{"formula": "Au₂In₂S₃Te", "sg": "C2", "xc": "PET-OMat-S (machine-learned potential)", "E_f [eV atom⁻¹]": -0.31}
{"formula": "Na₄UO₅", "sg": "I4/m", "case": "uniaxial [001] strain of +0.75%", "xc": "DFT (r2SCAN)", "min. optical phonon freq. at Γ (imag. as negative) [cm-1]": 121.7, "direction-averaged optical dielectric constant": 3.313, "static refractive index n(0) averaged over directions": 1.820, "extraordinary minus ordinary refractive index": 0.090}
{"formula": "Y₆Ga₂CN", "sg": "P4/mmm", "xc": "hybrid DFT (HSE06)", "computed electronic band gap [eV]": 0.00}
{"formula": "Mg₂Ge₂S₃Se", "sg": "R-3m", "xc": "DFT (r2SCAN)", "crystal density [g/cc]": 3.947, "average nearest-neighbor distance [Å]": 2.670, "cell parameter a [Å]": 3.796, "unit-cell parameter c [Å]": 37.32, "avg. NN distance at the Ge site (6 neighbors) [Å]": 2.741}
{"formula": "CrS (chromium(II) sulfide)", "sg": "P6₃/mmc", "xc": "MACE-MPA-0 (machine-learned potential)", "remark": "not the ground state", "atomic volume [Å3/atom]": 14.3, "measured": "volume 14.81 Å³/atom (diffraction)"}
{"formula": "Nb4Al2BC", "sg": "P312", "xc": "OFR2", "computed electronic band gap [eV]": 0.00}
{"formula": "Ca₂NF (calcium nitride fluoride)", "sg": "Fd-3m", "xc": "DFT (PBEsol)", "computed min. direct gap [eV]": 1.920}
{"formula": "Co₄Ru₅", "sg": "I4/mmm", "case": "uniaxial [110] strain of +1%", "xc": "DFT (r2SCAN)", "N(E) within ~0.2 eV of EF [states/eV per atom]": 1.177, "ΔE vs. the undeformed cell [meV/atom]": 1.267, "σ (uniaxial, tension positive) [GPa]": 3.460}